DFT results

| compound | symmetry | case | functional | remark | result | observed |
|---|---|---|---|---|---|---|
| Hf2Ir2CoNiAl2 | P-4m2 | - | SevenNet-l3i5 (machine-learned potential) | doubtful: it relaxed to a cell whose proportions differ from the given one's by over 8% | lowest optical-branch frequency at the BZ center (negative for an imaginary mode) -30.23 cm-1 | - |
| As1 H4 O8 P1 Tl2 | C2, #5 | in the unit cell of Cs2H4AsPO8 | HSE06 hybrid DFT | - | calculated Eg^dir 5.800 eV | - |
| Cu5 Ni1 | Cmmm, #65 | P = 10 GPa | r2SCAN meta-GGA | - | volume 10.7 Å³ per atom | - |
| Ag8Al | C2/m | - | BLYP | doubtful | near-Fermi-level density of states (DOS, window half-width ≈ 0.2 eV) 0.231 states/eV per atom | - |
| In2 Mg1 Se2 Te2 | C2, #5 | ε_biax = -2.4% in the (001) plane | HSE06 hybrid DFT | - | calculated Eg^dir 1.800 eV; hole effective mass mh* harmonically averaged over directions 0.292 m_0; strain energy per atom 7.434 meV/atom; average of the two in-plane principal stresses (tension taken as positive) -1.554 GPa | - |
| L12 Fe3Ga | Pm-3m, #221 | uud state | HSE06 hybrid DFT | - | near-Fermi-level density of states (DOS, window half-width ≈ 0.2 eV) 0.426 states/eV per atom; spin polarisation near the Fermi level 10.09 %; maximum spin magnetic moment on a single atom 3.107 μB | Fe3Ga (Fm-3m): ordered moment = 2.18 μB (for Fe, 298 K, site D) |
| C4 Cl6 | C2/m, #12 | - | HSE06+D3 | doubtful: two programs disagree under rVV10 | lattice constant b 11.17 Å | - |
| cubic ScN | - | ε_biax = +1.5% in the (110) plane, all other strains zero | TPSS | - | near-Fermi-level density of states (DOS, window half-width ≈ 0.2 eV) 0.019 states/eV per atom | - |
| Ta6NiAs2 | P-62m | - | SevenNet-l3i5 (machine-learned potential) | - | polycrystalline shear modulus in the Voigt-Reuss-Hill approximation 45.24 GPa; E_Hill 126.1 GPa; stiffness matrix element C11 255.1 GPa; stiffness matrix element C12 179.5 GPa; stiffness matrix element C13 165.9 GPa; stiffness matrix element C33 254.4 GPa | - |
| Cd4 Mg1 S3 Te2 | R3m, #160 | - | HSE06 hybrid DFT | - | calculated band gap 1.01 eV | - |
| As3 Sr2 Zn2 | C2/m, #12 | ε_biax = -1.2% in the (001) plane | PET-OMAD-S (machine-learned potential) | - | volume 22.9 Å³ per atom | unstrained As3 Sr2 Zn2 (C2/m): volume = 23.86 Å³/atom (173 K, diffraction) |
| ZrNbO4 | I-4m2 | - | SevenNet-l3i5 (machine-learned potential) | - | bulk modulus B 169 GPa | - |
| Sc2N3 | P-3m1 | - | OFR2 | - | E_form -0.76 eV atom⁻¹ | - |
| Al3 Ni1 | Pmmm, #47 | ε_biax = -0.8% in the (010) plane | v2-sregTM | - | near-Fermi-level density of states (DOS, window half-width ≈ 0.2 eV) 0.409 states/eV per atom; mean carrier speed at the Fermi energy 7.140 10⁵ m/s | - |
| Ti3IrCo2 | P-3m1 | +3% uniaxial strain along [1-100] | DFT (PBEsol) | - | near-Fermi-level density of states (DOS, window half-width ≈ 0.4 eV) 1.023 states/eV per atom; spin polarisation near the Fermi level 9.28 %; maximum spin magnetic moment on a single atom 1.103 μB; strain energy per atom 6.613 meV/atom; uniaxial tensile stress (negative in compression) 4.774 GPa | - |
| Be1 Pb1 Te4 Zn2 | P3m1, #156 | - | DFT (PBEsol) | - | average electron effective mass 0.67 m_0 | - |